Simulation summary

* TiSSe, 2D slab, on the lattice of MoSSe: DFT-HSE06 calculated E_gap 0.78 eV
* tin carbide (SnC) [P6_3/mmc, hexagonal], on the lattice of TiC: WC calculated E_gap 0.00 eV
* ordered Hf0.5Zr0.5O2 [Pc, monoclinic]: HSE03 calculated E_gap 5.41 eV
* ScInN2 [P4/mmm]: PBE0+D3(BJ)-ATM calculated E_gap 2.06 eV
* WNbSe3Te [P3m1, trigonal], -1% uniaxial strain along [1-100]: rev-vdW-DF2 calculated E_gap 0.00 eV
* zinc-blende GaN [F-43m]: PBE0@PBE calculated E_gap 3.68 eV [expt.: band gap 3.23 eV (zincblende, 298 K)]
* ordered K0.5Li0.5BiO3 [R32, rhombohedral]: HSE06@PBE calculated E_gap 0.89 eV
* barium zirconium tin oxide (Ba3Zr2SnO9) [P4/mmm, tetragonal], at 3 GPa: DFT (LDA) calculated E_gap 2.76 eV
* AlNbO4 [P-4m2]: DFT-PBE calculated E_gap 2.19 eV
* ordered Ge0.5Si2.5N4 [I-4, tetragonal], -0.8% biaxial strain in the (001) plane: HSE06@PBE calculated E_gap 5.12 eV
* CuPt-type In0.5Al0.5P: mBJ calculated E_gap 2.11 eV [expt.: In0.5Al0.5P (zincblende random alloy, F-43m): smallest direct gap 2.6 eV (film, low-temperature optical absorption)]
* lead bismuth telluride (PbBi2Te4) [I-4m2, tetragonal], at 6 GPa: DFT-HSE06 calculated E_gap 0.00 eV [expt.: PbBi2Te4 (phase not stated) at ambient pressure: band gap 0.2 eV (approximate)]
* LuOCl [P4/nmm, tetragonal], on the lattice of LaOCl: HSE06@PBE calculated E_gap 5.69 eV
* ordered InSb0.25P0.75 [P-43m, cubic]: DFT-HSE06 calculated E_gap 0.70 eV
* Cr-Rh compound CrRh3 [Pm-3m, cubic]: DFT-PBEsol calculated E_gap 0.00 eV
* ordered WS1.25Te0.75 [Pm, monoclinic], at 4 GPa: DFT-r2SCAN calculated E_gap 0.37 eV
* Ti [P6/mmm, hexagonal], +3% biaxial strain in the (10-10) plane: DFT (LDA) calculated E_gap 0.00 eV [expt.: unstrained Ti (P63/mmc): band gap 0 eV (a metal, no gap)]
* sodium phosphide (Na3P) [Fm-3m, cubic]: HSE03 calculated E_gap 1.18 eV
* ordered Sn0.25Si0.75O2 [Fmm2, orthorhombic]: DFT (LDA) calculated E_gap 3.81 eV
* CsI [Pm-3m], on the lattice of CsBr: vdW-DF-C09 calculated E_gap 3.59 eV [expt.: unstrained CsI (Pm-3m): band gap 6.2 eV]
* ordered W0.5Mo0.5Se2 [P-6m2, hexagonal], +2% biaxial strain in the (0001) plane: HSE06@PBE calculated E_gap 1.17 eV [expt.: W0.5Mo0.5Se2 (monolayer, P63/mmc): optical gap 1.63 eV (monolayer, 12 K, photoluminescence)]
* PbSnSeTe [Pmn2_1, orthorhombic], at 1.5 GPa: B3LYP calculated E_gap 1.37 eV
* Zr7C3N4 [C2/m, monoclinic], +1.6% biaxial strain in the (001) plane: DFT-PBE calculated E_gap 0.00 eV
* ordered Cd0.5Zn0.5MnTe2 [R3m, rhombohedral]: SCAN calculated E_gap 0.67 eV
* Ga2BP3 [Imm2], at 10 GPa: DFT-PBEsol calculated E_gap 0.51 eV
* ordered Sn0.5Si0.5O2 [Cmmm, orthorhombic]: DFT-PBEsol calculated E_gap 2.14 eV
* TlAlF4 [I4/mcm]: DFT-PBEsol calculated E_gap 4.14 eV
* sodium lithium copper oxide (NaLi2CuO2) [I4mm, tetragonal]: GW (G₀W₀@PBE) calculated E_gap 4.16 eV
* indium sulfide (InS) [I4/mcm, tetragonal]: DFT-HSE06 calculated E_gap 0.70 eV [expt.: InS (Pnnm): band gap 1.9 eV (single crystal, 300 K, optical measurements)]
* hafnium oxide (HfO2), 2D slab, -1.2% biaxial strain in its plane: HSEsol calculated E_gap 6.45 eV
* Mn2CuAsSe4 [Cm, monoclinic]: DFT (LDA) calculated E_gap 0.27 eV
* ordered Zr0.5Ti0.5SnS4 [C2/m, monoclinic], -3.6% biaxial strain in the (001) plane: HSE03 calculated E_gap 0.70 eV